Simulation summary

Task: estimate the HSE06 result for TiZrAs2 (P6_3mc).
Answer: cell volume per atom 18.5 Å^3/atom

Task: estimate the HSE06 result for SnGa2Ni2 (P-3m1) (-3% biaxial strain in the (0001) plane).
Answer: cell volume per atom 14.6 Å^3/atom

Task: estimate the r2SCAN result for Co3InN (Pm-3m).
Answer: cell volume per atom 11.2 Å^3/atom

Q: What does HSE06 give for cubic perovskite BaMoO3 (Pm-3m) (-2% uniaxial strain along [111])?
A: The cell volume per atom is 12.9 Å^3/atom.

Q: What does HSE06 give for Cu2MgSiSe4 (I-42m)?
A: The cell volume per atom is 22.2 Å^3/atom.
In experiments on Cu2MgSiSe4 (Pmn21), the volume is 21.98 Å³/atom (293 K, diffraction).

Task: estimate the LDA result for wurtzite boron monophosphide (P6_3mc).
Answer: cell volume per atom 11.3 Å^3/atom
As measured, BP (F-43m) has a volume of 11.68 Å³/atom (diffraction).

Task: estimate the LDA result for In3Ga2AlAs6 (P-4m2).
Answer: cell volume per atom 24.7 Å^3/atom

Q: What does HSE06 give for SnCs2Se3 (Cmcm)?
A: The cell volume per atom is 39.0 Å^3/atom.
In experiments on SnCs2Se3 (C2/m), the volume is 41.20 Å³/atom (diffraction).

Q: What does PBEsol give for TiSiO4 (titanium orthosilicate) (I4_1/a)?
A: The cell volume per atom is 8.8 Å^3/atom.

Q: What does r2SCAN+SOC give for La2AsTe (R-3m) (+0.5% biaxial strain in the (11-20) plane)?
A: The cell volume per atom is 32.1 Å^3/atom.

Q: What does r2SCAN+D3(BJ) give for Ag2HgI4 (I-42m)?
A: The cell volume per atom is 36.9 Å^3/atom.
As measured, Ag2HgI4 (I-4) has a volume of 36.01 Å³/atom (diffraction).

Q: What does r2SCAN+D3(BJ)-ATM give for GaInO3 (Cmc2_1)?
A: The cell volume per atom is 12.4 Å^3/atom.
Measurements on GaInO3 (P63/mmc) find a volume of 11.42 Å³/atom (diffraction).